Computed values

compound; space group; case; theory; remark; volume [Å³ per atom]; lab value
Fe₇CoN₂; P4/mmm; -; PBE; -; 10.8; -
orthorhombic LuLaO₃; -; under uniaxial strain of +1.5% in the [010] direction; SevenNet-l3i5 (machine-learned potential); -; 14.8; -
ordered Cd₀.₅Zn₀.₅S; Pm; -; PBEsol; -; 21.9; -
rhombohedral Sb; -; pressure: 8 GPa; MACE-MPA-0 (machine-learned potential); doubtful; 26.5; Sb (R-3m) at ambient pressure: volume 29.96 Å³/atom (4 K, diffraction)
B2 RuAl; Pm-3m; -1.2% biaxial strain in the (001) plane; PBE; -; 13.4; unstrained RuAl (Pm-3m): volume 13.39 Å³/atom (diffraction)
antifluorite Rb₂S; -; -; SevenNet-0 (machine-learned potential); -; 40.1; volume 37.31 Å³/atom (diffraction)
ordered Ir₂Ge₀.₇₅Si₀.₂₅; Pmm2; -; PBEsol; -; 14.1; -
rhombohedral WLaN₃; -; -; PET-OMat-S (machine-learned potential); -; 13.1; -